Comparing methods with experiment: volume

C6H4CdN2O4S3 (P212121)
- calculated, r2SCAN+rVV10: 12.07 Å³/atom
- lab: 12.52 Å³/atom (293 K, diffraction)

Sc3RhC4 (C2/m)
- calculated, GGA-PBE: 11.68 Å³/atom
- calculated, r2SCAN meta-GGA: 11.59 Å³/atom
- lab: 11.55 Å³/atom (diffraction)

C8H24Cl6N2Re (Fm-3m)
- calculated, r2SCAN+rVV10: 12.98 Å³/atom
- lab: 12.67 Å³/atom (diffraction)

C40 TaSi2 (P6422)
- calculated, HSE06 hybrid DFT: 14.38 Å³/atom
- calculated, GGA-PBE: 14.66 Å³/atom
- calculated, GGA-PBEsol: 14.32 Å³/atom
- lab: 14.47 Å³/atom (diffraction)